vdW-DF3-opt2 predicts that marshite (CuI) has an elastic modulus C33 of 54.6 GPa, an elastic modulus C44 of 20.9 GPa and an elastic modulus C66 of 20.9 GPa. Measurements on it find a C44 of 18.2 GPa (sphalerite).
vdW-DF2 gives TiP-type MoC an elastic modulus C33 of 394 GPa, an elastic modulus C44 of 95.6 GPa and an elastic modulus C66 of 149 GPa.
PBEsol gives bixbyite In2O3 [Ia-3] an elastic modulus C33 of 239 GPa, an elastic modulus C44 of 60.2 GPa and an elastic modulus C66 of 60.2 GPa.
B3LYP predicts that AlB2-type ZrB2 has an elastic modulus C33 of 435 GPa, an elastic modulus C44 of 244 GPa and an elastic modulus C66 of 252 GPa. In experiments on it, the C33 is 436 GPa (hexagonal), the C44 is 248 GPa (hexagonal) and the C66 is 255.4 GPa (single crystal, 300 K, rectangular parallelepiped resonance).
r2SCAN+D4 predicts that LaPO4 [P21/c] has an elastic modulus C33 of 194 GPa, an elastic modulus C44 of 48.1 GPa and an elastic modulus C66 of 48.2 GPa.
r2SCAN+D3 gives NaMnF3 [Pnma] an elastic modulus C33 of 96.7 GPa, an elastic modulus C44 of 21.4 GPa and an elastic modulus C66 of 28.3 GPa.
PBE predicts that cubic InP [F-43m] has an elastic modulus C33 of 86.8 GPa, an elastic modulus C44 of 41.4 GPa and an elastic modulus C66 of 41.4 GPa. In experiments on InP (F-43m), the C44 is 45.6 GPa (zincblende, 300 K).
revPBE+D3 predicts that fcc Pb has an elastic modulus C33 of 55.3 GPa, an elastic modulus C44 of 21.9 GPa and an elastic modulus C66 of 21.9 GPa. Experimentally, Pb (Fm-3m) has a C44 of 14.9 GPa (fcc, single crystal, 298 K).
MS2 predicts that hexagonal Ti5Si3 has an elastic modulus C33 of 298 GPa, an elastic modulus C44 of 102 GPa and an elastic modulus C66 of 94.8 GPa. Measurements on Ti5Si3 (P63/mcm) find a C33 of 268 GPa (hexagonal Ti5Si3, 298 K), a C44 of 93 GPa (hexagonal Ti5Si3, 298 K) and a C66 of 89.3 GPa (single crystal, rectangular parallelepiped resonance).
AM05 predicts that rocksalt LaTe has an elastic modulus C33 of 156 GPa, an elastic modulus C44 of 8.0 GPa and an elastic modulus C66 of 8.0 GPa.
r2SCAN+D3 predicts that L12 Cu3Au [Pm-3m] has an elastic modulus C33 of 217 GPa, an elastic modulus C44 of 82.9 GPa and an elastic modulus C66 of 82.9 GPa. In the lab, it shows a C44 of 66.3 GPa (fcc, single crystal, ordered).
optB86b-vdW gives Ca3Al2Si3O12 [Ia-3d] an elastic modulus C33 of 308 GPa, an elastic modulus C44 of 97.6 GPa and an elastic modulus C66 of 97.6 GPa. As measured, it has a C44 of 102.9 GPa (grossular garnet, single crystal, 300 K).